DFT-PBE predicts that BaTaO3 [Pm-3m] has a Poisson's ratio (Hill average) of 0.279, a longitudinal speed of sound in a polycrystal of 5.923 km/s, a transverse speed of sound in a polycrystal of 3.280 km/s and an elastic Debye temperature of 451.2 K.
DFT-PBEsol predicts that YCo3AlSi [P6/mmm] has a calculated band gap of 0.00 eV.
DFT-PBEsol predicts that ordered Mg$_{0.25}$Zn$_{0.75}$O [I$\bar{4}$2m, no. 121] has a volume of 11.8 Å³ per atom.
SevenNet-l3i5 (machine-learned potential) predicts that AuCuSn$_{8}$ [C222, no. 21] (remark: without LO-TO splitting) has a top optical phonon of 132 cm⁻¹.
LAK gives MnP-type NiSi [Pnma] (remark: doubtful: it includes the strain energy of another functional's geometry) an energy of formation of -0.32 eV per atom. Experiment gives it a formation enthalpy of -89.6 kJ/mol (298 K).
PBE+rVV10L predicts that GeSi2O6 [C222] (at 12 GPa) has a calculated smallest direct gap of 4.477 eV.
DFT-r2SCAN predicts that O$_{2}$RbSc [P6$_{3}$/mmc, no. 194] has a volume of 14.6 Å³ per atom. When O2RbSc (P63/mmc) is measured, the volume is 14.63 Å³/atom (diffraction).
MACE-MPA-0+D3(BJ) (machine-learned potential) gives CuPt-ordered Ga2PAs [R3m] (+1.5% uniaxial strain along [11-20]) an energy relative to the unstrained cell of 1.597 meV/atom and a uniaxial stress, positive in tension of 1.577 GPa.
PBE+D3(BJ) predicts that TiMoS2Te2 [P-6m2] (-1.5% biaxial strain in the (0001) plane) has a volume of 20.3 Å³ per atom.
SevenNet-0+D3(BJ) (machine-learned potential) predicts that rhombohedral In₂GaAlO₆ [R3] (+3% biaxial strain parallel to (101̄0)) has a volume of 11.4 Å³ per atom.
DFT-PBE gives wurtzite indium(III) arsenide a density of 5.317 g/cm³, a mean distance to the nearest neighbour of 2.678 Å, a lattice constant a of 4.367 Å, a lattice constant c of 7.174 Å and a mean distance from the As site to its 4 nearest neighbours of 2.680 Å. Experimentally, it has a = 4.274 Å (wurtzite). Experimentally, InAs (sphalerite, F-43m) has a density of 5.66 g/cm³.
HSE03 gives InN$_{3}$Sc$_{2}$ [P$\bar{3}$m1, no. 164] (under biaxial strain of +2.4% in the (0001) plane) a calculated smallest direct gap of 3.207 eV.